At the r2SCAN+rVV10 level, triclinic PdTeICl (space group P-1) shows a number of electrons in occupied 5p states per I atom of 5.2, a band center ε_5p − E_VBM of occupied I states of -2.56 eV, a number of electrons in occupied 3p states per Cl atom of 5.4 and a band center ε_3p − E_VBM of occupied Cl states of -2.99 eV.
According to r²SCAN, tetragonal ScHf2Pd2 (space group P4/mbm) has a bandwidth of hyperbolic dispersion of 0.00 eV and an average interband ε₂ between 800 and 2500 nm of 47.
According to r2SCAN+rVV10, tetragonal magnesium gallium selenide (MgGa2Se4) (space group I-42m) has a volume of 24.9 Å³/atom.
According to r2SCAN+rVV10, orthorhombic RbAuTe (space group Pmma) has a volume of 35.4 Å³/atom. Experimentally, it has a volume of 36.20 Å³/atom (diffraction).
At the r2SCAN+rVV10 shifted to the HSE06 gap level, triclinic C4H8Cl2N8Zn (space group P-1) shows a zero-frequency electronic refractive index of 1.71, an ε_∞ of 2.91, a refractive index n (λ = 589 nm) of 1.74, an optical anisotropy Δn in the long-wavelength limit of 0.294, a birefringence at 589 nm of 0.320 and an Abbe value of 35.
According to r²SCAN, orthorhombic Sr2CaGa2Ge2 (space group Immm) has a g(E_F) of 0.27 per eV per atom.
At the r2SCAN+rVV10 level, paraelectric SbSI (space group Pnma) shows an n-type DOS effective mass of 1.3 m_0, a conduction-band effective DOS at 300 K of 3.7e+19 cm⁻³, an energy separation between the two lowest conduction bands of 0.00 eV, a hole effective mass m_h* of 0.99 m_0, a hole DOS effective mass of 4.8 m_0 and a N_V (300 K) of 2.7e+20 cm⁻³.
According to r2SCAN+rVV10, triclinic C12H10BiBr3N2 (space group P-1) has a hydrostatic pressure coefficient of the energy gap of -150 meV/GPa, a computed hydrostatic deformation potential of the gap (dE_g/dlnV) of 1.83 eV, a computed V(∂E_g^dir/∂V) of 1.43 eV and a bulk modulus (K) of 12.2 GPa.
At the r2SCAN+rVV10 shifted to the HSE06 gap level, trigonal Li2CeBr6 (space group P-31c) shows a computed absorption onset relative to the band gap of 0.19 eV, a direct absorption onset at α = 10 μm⁻¹ of 2.91 eV, a direct contribution to the absorption coefficient at 589 nm of 0.00 per μm and an ideal PCE at 0.5 μm absorber thickness (direct transitions only) of 6.9 %.
At the r²SCAN level, tetragonal ScMg2SnC (space group P4/mmm) shows an absolute value of eQV_zz/h at the magnesium nucleus of 18.8 MHz, a highest-frequency Mg NQR line of 5.59 MHz, a zz component of the Sn electric-field-gradient tensor in its principal axis system of 10.7 ×10²¹ V/m², a Sn-site field-gradient asymmetry parameter of 0.00, a zz component of the C electric-field-gradient tensor in its principal axis system of -1.85 ×10²¹ V/m² and a C-site field-gradient asymmetry parameter of 0.00.
According to r²SCAN, tetragonal Hf2AuAl2 (space group P4/mbm) has a distance between the nearest gold and aluminum atoms of 2.53 Å and a distance between the nearest hafnium and aluminum atoms of 2.82 Å.
According to r2SCAN+U+rVV10, monoclinic KTl3V2Cl9 (space group C2/m) has an electron band mass of 21.00 m_0.
According to r2SCAN+rVV10, rhombohedral Sc3C2 (space group R-3m) has an imaginary part of the interband dielectric function at 3 eV of 11 and an imaginary part of the interband dielectric function at 5 eV of 5.8.
At the r2SCAN+rVV10 level, As2TeSeI2 (space group Pm) shows an in-plane electron mass of 0.24 m_0, an n-type DOS effective mass of 0.74 m_0, a conduction-band effective DOS at 300 K of 1.6e+19 cm⁻³, an energy separation between the two lowest conduction bands of 0.39 eV, a hole effective mass m_h* of 0.88 m_0 and an in-plane hole mass of 0.67 m_0.
At the r²SCAN level, tetragonal RhIr2InB (space group P4/mmm) shows a R(450 nm) of 51 %, a R(550 nm) of 57 %, a R(633 nm) of 57 % and a R(650 nm) of 57 %.
At the r²SCAN level, tetragonal Zr3Cu2Zn (space group P4/mmm) shows a real dielectric function ε_1(633 nm) of -1.7 and an imaginary dielectric function ε_2(633 nm) of 20.
At the r²SCAN level, monoclinic La2NiIr (space group P2_1/m) shows an unscreened Drude plasma energy of 4.17 eV, a minimum Drude plasma frequency over polarization directions of 3.40 eV, a lowest volume plasmon energy E_p of 11.41 eV, a plasmonic quality factor −ε_1/ε_2 at 633 nm of 0.04, a solar absorptivity of the opaque material of 42 % and a luminous transmittance of a 10 nm thick film of 19 %.
At the r2SCAN+rVV10 level, orthorhombic CsEuZnSe3 (space group Cmcm) shows a largest spin magnetic moment in an atom-centered sphere of 6.42 μ_B and a stabilization energy of the best altermagnetic state over the best competing magnetic state of -9.6 meV per magnetic atom.
At the r²SCAN level, orthorhombic ErNiAl2 (space group Cmcm) (remark: metallic, and in good metals electrons carry most of the heat) shows a Pugh ratio (K/G) of 1.55, a longitudinal sound velocity of 5.31 km s⁻¹, a transverse acoustic velocity of 3.13 km s⁻¹, an average sound velocity of 3.47 km s⁻¹, a Debye temperature (Θ_D) of 400 K and an amorphous limit of the lattice thermal conductivity of 0.97 W/mK.
According to r²SCAN, trigonal LaTiSbO6 (space group P-31c) has a band gap E_g neglecting spin-orbit coupling (r2SCAN) of 3.57 eV.
According to r²SCAN, orthorhombic Y4Ti2Nb2O15 (space group Imm2) has an energy offset between the first and second valence bands of 0.05 eV.
At the r²SCAN level, tetragonal MgHfAu2 (space group P4/mmm) shows a small-sphere absorption in water over the 400–700 nm range of 26 μm²/μm³ and a small-sphere absorption in water over the 700–1350 nm range of 4.1 μm²/μm³.
According to r²SCAN, cubic CaCd3F8 (space group Pm-3m) has an E_hull of 2 meV atom⁻¹, an atomization energy per atom of 3.96 eV per atom and a ρ of 5.57 g/cm³.
According to r²SCAN, trigonal BiScNpO6 (space group P-31c) has a volume of 14.3 Å³/atom.